DFT-LDA predicts that hexagonal iron(II) selenide (P6$_3$/mmc) has a density of states within about 0.2 eV of the Fermi level of 1.196 states/eV per atom, a mean Fermi velocity of 2.772 10⁵ m/s, a spin polarisation near the Fermi level of -43.43 % and a largest spin moment on one atom of 2.070 μB.

DFT (PBEsol) gives Ga$_4$K$_4$SSe$_7$ (P3m1) (at 2 GPa) a calculated band gap of 0.00 eV.

r2SCAN meta-GGA predicts that α-tin (Fd-3m) (at 2 GPa) has a density of states at the Fermi level of 0.005 states/eV per atom.

MACE-MPA-0 (machine-learned potential) gives Pb$_5$S$_3$Se$_2$ (R-3m) a volume of 28.4 Å³ per atom.

SCAN gives GeSi3C3Sn (C2) a mean electron effective mass of 0.24 electron masses.

PET-OMat-S (machine-learned potential) predicts that ZrHfAs$_3$Se (P4mm) (+2% biaxial strain in the (110) plane) has an energy relative to the unstrained cell of 11.23 meV/atom and a mean in-plane stress, positive in tension of 4.363 GPa.

PBEsol+D3(BJ) predicts that Al$_2$InNP$_2$ (P3m1) has a volume of 18.0 Å³ per atom.

DFT-LDA gives PbCa$_3$Se$_4$ (Pmmm) a formation energy of -1.70 eV per atom.

r2SCAN meta-GGA gives chalcopyrite cadmium silicon arsenide (I-42d) a lowest optical phonon at the zone centre (negative if imaginary) of 51.11 cm⁻¹.

revPBE predicts that ScGaAl2N4 (Pm) (+4.5% biaxial strain in the (010) plane) (remark: doubtful) has a hole mass (harmonic mean over directions) of 1.290 m_e.

DFT (PBEsol) gives LiNaS$_2$ (P3m1) a lowest optical phonon at the zone centre (negative if imaginary) of -51.84 cm⁻¹.

HSE06@PBE predicts that Si (silicon) has a calculated band gap of 1.17 eV. When it is measured, the band gap is 1.12 eV (diamond structure).

DFT (PBE) predicts that antiperovskite CdCNi$_3$ has a density of states within about 0.2 eV of the Fermi level of 0.841 states/eV per atom.

PET-OMat-S (machine-learned potential) predicts that GePbCSn (P3m1) has a volume of 24.6 Å³ per atom.

PET-MAD-S 1.6+D3(BJ) (machine-learned potential) predicts that GaSc$_4$N$_5$ (R3m) has a formation energy of -1.65 eV per atom.

r2SCAN meta-GGA predicts that Sn$_3$SiGe$_4$ (P-43m) has a density of states within about 0.2 eV of the Fermi level of 0.014 states/eV per atom.

DFT (PBE) gives Cu$_3$Co (Pm-3m) a formation energy of 0.18 eV per atom.

DFT-LDA gives GaSc$_2$N$_3$ (P-3m1) a calculated band gap of 0.68 eV.

rev-vdW-DF2 gives ReWS$_4$ (P-6m2) a density of states within about 0.2 eV of the Fermi level of 0.637 states/eV per atom.

SevenNet-0 (machine-learned potential) gives MgGeZn2O4 (P-42m) (remark: without LO-TO splitting) a highest zone-center phonon frequency of 473 cm⁻¹.

DFT (PBE) gives WSi$_2$ (tungsten disilicide) (P6/mmm) (remark: doubtful) a density of states within about 0.2 eV of the Fermi level of 0.419 states/eV per atom.

PET-OMat-S (machine-learned potential) predicts that cubic KTO has a volume of 13.1 Å³ per atom. In experiments on it, the volume is 12.69 Å³/atom (298 K, diffraction).

BLYP gives AlGaN$_2$ (P3m1) (-2.4% biaxial strain in the (11-20) plane) a calculated smallest direct gap of 2.866 eV.

DFT (PBE) predicts that HfTa2C3 (I4/mmm) has a density of states within about 0.2 eV of the Fermi level of 0.293 states/eV per atom.